Simulation summary

Pb4Zn2S3Se3 (P3m1) was studied in MGGAC, where its calculated smallest valence-to-conduction band gap at the same k-point equals 1.630 eV.
TiMo3Si2C6 (P3m1) (uniaxial strain ε = +1.5% along [0001]) was studied in PBEsol, where its mean density of states in a window of roughly ±0.4 eV centred on E_F equals 0.425 states/eV per atom, its strain energy equals 2.695 meV/atom and its uniaxial stress (tension positive) equals 4.631 GPa.
Within RS-DDH, the cesium potassium sulfide CsKS (R-3m) is found to have a calculated smallest valence-to-conduction band gap at the same k-point of 4.220 eV.
Within r²SCAN, CdAl2SeTe3 (P1) is found to have a bulk elastic modulus of 32 GPa.
the Mg-Rh compound MgRh5 (R32) (6 GPa) was studied in HSE06, where its calculated energy gap equals 0.00 eV.
the Ag-Ga-Al compound Ag2Ga3Al3 (R32) was studied in PET-OMAD-S (machine-learned potential), where its bulk elastic modulus equals 72 GPa.
Hf4CN3 (P-3m1) was studied in r²SCAN, where its mean density of states in a window of roughly ±0.2 eV centred on E_F equals 0.223 states/eV per atom.
the rubidium silver sulfide RbAgS (P-6m2) was studied in PBEsol, where its volume equals 26.2 Å³ per atom.
ZnCN2 (R-3m) was studied in PET-OMAD-S (machine-learned potential), where its stiffness matrix element C44 equals 7.49 GPa, its maximum zone-centre phonon frequency ω_max of the modelled cell equals 2056 cm⁻¹ and its ν (Hill average) equals 0.389.
Within r²SCAN, Mg3ZnSeTe3 (Pm) is found to have an average of the 4 shortest interatomic distances from the Mg site of 2.734 Å.
Within rVV10, the zinc cadmium aluminum bromide ZnCdAl2Br8 (P1) is found to have an enthalpy of formation of -1.22 eV atom⁻¹.
Within MACE-MPA-0 (machine-learned potential), Ca3GaO (Pm-3m) (-1.6% biaxial strain in the (001) plane) is found to have a volume of 21.9 Å³ per atom.
HfTaPt4 (Cmmm) was studied in HSE06 (remark: doubtful: the cell and its end members may not have kept one structure), where its ΔE_mix vs. I4/mmm HfPt2 and I4/mmm TaPt2 equals -18.43 meV/atom.
In2S3 (R-3) was studied in r²SCAN (remark: doubtful), where its ε_s equals 18.0. Experimentally, In2S3 (β, I41/amd) has a static permittivity of 13.5 (300 K, n-type).
Within r²SCAN, the Sc-Mg-Y compound ScMg6Y (P4/mmm) is found to have a calculated energy gap of 0.00 eV.
Within LDA, CsH2As (C2) is found to have a bulk elastic modulus of 19 GPa.
the Sr-Pd-Au-Ag compound SrPdAuAg (I-4m2) was studied in PBEsol, where its θ_D from elastic constants equals 182.8 K.
Within r²SCAN+rVV10, Co2NiSn4 (R-3m) is found to have an enthalpy of formation of 0.00 eV atom⁻¹.
Within PBEsol, the indium bismuth antimonide In4BiSb3 (P-43m) (remark: without LO-TO splitting) is found to have a top zone-centre optical mode of 167 cm⁻¹.
Within SevenNet-l3i5 (machine-learned potential), K4Pd2S5O (Cm) is found to have an enthalpy of formation of -0.55 eV atom⁻¹.
InAlAsSb (Pmmn) was studied in r²SCAN-L, where its mean density of states in a window of roughly ±0.2 eV centred on E_F equals 0.359 states/eV per atom.
α-quartz SiO2 (P3221) was studied in DD-PBE0, where its calculated smallest valence-to-conduction band gap at the same k-point equals 10.66 eV. In the lab, SiO2 (P42/mnm) shows an optical gap of 8.75 eV (single crystal, 290 K, optical absorption threshold).
Within HSE06, the La-Pd-Ga compound La2PdGa (Amm2) is found to have a mean density of states in a window of roughly ±0.2 eV centred on E_F of 0.812 states/eV per atom and an average electron speed at the Fermi level of 3.129 10⁵ m/s.
CsNaZnS2 (I-4m2) was studied in PBEsol, where its calculated energy gap equals 1.97 eV.
Within EAM (force field), the Ti-W-Cu compound TiWCu (P4/nmm) ((110)-plane biaxial strain: +1.2%) is found to have a volume of 15.6 Å³ per atom.
Within r²SCAN, Sr3Ca3GeO8 (C2/m) (-3% biaxial strain in the (001) plane) is found to have a strain energy of 22.71 meV/atom and an average in-plane normal stress (+ tensile, − compressive) of -8.476 GPa.
Within HSE03, the Hf-Ti-Mn-Ni compound HfTiMnNi (P4mm) is found to have a calculated energy gap of 0.00 eV.
Ti2VB2 (P4/mbm) was studied in r²SCAN, where its enthalpy of formation equals -0.68 eV atom⁻¹.
the cesium gold sulfide CsAuS3 (C2/c) was studied in PBEsol, where its polycrystalline shear modulus in the Voigt-Reuss-Hill approximation equals 6.38 GPa, its Young's modulus (Voigt–Reuss–Hill average) equals 16.48 GPa, its ν (Hill average) equals 0.292, its longitudinal acoustic velocity (polycrystalline average) equals 2.071 km/s and its aggregate shear-wave velocity V_S equals 1.122 km/s.
the Hf-Ti-Mn compound HfTiMn4 (F-43m) was studied in WC, where its mean density of states in a window of roughly ±0.2 eV centred on E_F equals 1.161 states/eV per atom, its spin polarization near the Fermi level equals 24.98 % and its largest on-site spin moment equals 0.587 Bohr magnetons.
delafossite AgAlO2 (R-3m) (+1% equibiaxial strain in (0001), other strain components zero) was studied in LAK, where its strain energy equals 2.435 meV/atom and its average in-plane normal stress (+ tensile, − compressive) equals 3.748 GPa.
the cadmium zinc selenide Cd3ZnSe4 (P3m1) (keeping the Cd3ZnS4 lattice) was studied in evGW0@r²SCAN, where its calculated smallest valence-to-conduction band gap at the same k-point equals 2.065 eV.